First-principles data

2H-WSe2, at 6 GPa by PBE+D3(BJ) -> ΔV/V -7.891 %
CuAu-ordered GaAlN2 [P-4m2] by HSE06@PBE -> computed band gap 4.17 eV
Cs2AgAlF6 [Fm-3m] by PBEsol -> lowest zone-centre optic mode frequency (negative when imaginary) 74.91 cm⁻¹, average ε∞ 2.593, zero-frequency electronic refractive index (directional average) 1.610, refractive index difference ne − no 0.000
LiTaO3 [Cmcm] by PBE (remark: doubtful: it includes the strain energy of another functional's geometry) -> formation energy from the elements -2.56 eV/atom; vs expt.: LiTaO3 (rhombohedral, R3c): formation enthalpy = -1416 kJ/mol (powder, 298 K, oxide melt solution calorimetry with thermochemical cycle)
ordered WS0.5Se1.5 [P2/m], (001) plane strained biaxially by +2% by GW (G₀W₀@PBE) -> computed minimum direct energy gap 1.629 eV
ordered PbCl0.4Br1.6 [P4/n] by r2SCAN -> formation energy from the elements -1.23 eV/atom
ilmenite-type NaNbO3 [R-3] by PBEsol -> formation energy from the elements -2.61 eV/atom; vs expt.: NaNbO3 (rhombic, Pbcm): formation enthalpy = -2.747 eV/atom (298 K)
BiSbSeTe2, sheet, +4% biaxial strain in its plane by PBE -> harmonic average of the effective mass of holes over crystal directions 0.661 m_e, strain energy 21.81 meV atom⁻¹, mean normal membrane stress (tension positive) 2.641 N/m
Tl3SbTe3 [R3m], +1.5% shear deformation between [1-100] and [0001] by PW91 -> harmonic average of the effective mass of holes over crystal directions 0.556 m_e
ordered Ta0.5Nb0.5P [Pc], (001) plane strained biaxially by +3%, remaining dimensions unchanged by PBEsol -> strain energy 42.25 meV atom⁻¹, average in-plane stress (tensile positive) 13.87 GPa
Ge2C3 [R3m], with the lattice vectors of Si2C3 by rev-vdW-DF2 -> average DOS within approximately ±0.2 eV of the Fermi level 0.129 states/eV per atom
ordered Mg0.5Zn0.5TiO3 [C2/c] by rigid-ion Morse (force field) (remark: doubtful: it relaxed to a cell whose proportions differ from the given one's by over 8%; without LO-TO splitting) -> highest Γ-point phonon frequency 932 cm⁻¹